First-principles data

Sr<sub>2</sub>AuCuAs<sub>2</sub> (P-6m2, No. 187) was studied in PET-MAD-S 1.6 (machine-learned potential), where its volume equals 24 Å³ per atom. Within r2SCAN meta-GGA, Ti<sub>2</sub>Mn<sub>2</sub>AlGa<sub>3</sub> (I4mm, No. 107) (remark: doubtful) is found to have a volume of 15 Å³ per atom. zinc-blende SiGe (F-43m) was studied in DFT-LDA, where its volume equals 21 Å³ per atom. Within PET-OMAD-S (machine-learned potential), ScNi<sub>2</sub>P<sub>2</sub> (P-3m1, No. 164) is found to have a volume of 14 Å³ per atom. ScRhZn2Cd2 (Imm2) was studied in HSE06 hybrid DFT, where its volume equals 17 Å³ per atom. CuMn2InS4 (I-42m) was studied in r2SCAN+rVV10, where its volume equals 21 Å³ per atom. CrNiSe<sub>2</sub> (P-31m, No. 162) was studied in DFT-LDA (remark: not the ground state), where its volume equals 15 Å³ per atom. CsCl-type VRu was studied in HSE06 hybrid DFT, where its volume equals 13 Å³ per atom. In the lab, it shows a volume of 13.50 Å³/atom (diffraction). LaNi<sub>2</sub>Si (Pmmn, No. 59) was studied in DFT (PBEsol), where its volume equals 17 Å³ per atom. Experimentally, LaNi2Si (R-3m) has a volume of 17.63 Å³/atom (293 K, diffraction). Rb<sub>5</sub>CuO<sub>2</sub>Te (P4/mmm, No. 123) was studied in mBEEF, where its volume equals 34 Å³ per atom. Within SG4, La<sub>4</sub>Al<sub>4</sub>SeS (C2/m, No. 12) is found to have a volume of 25 Å³ per atom. Sc<sub>4</sub>CSe<sub>3</sub> (Cmmm, No. 65) was studied in TM, where its volume equals 18 Å³ per atom.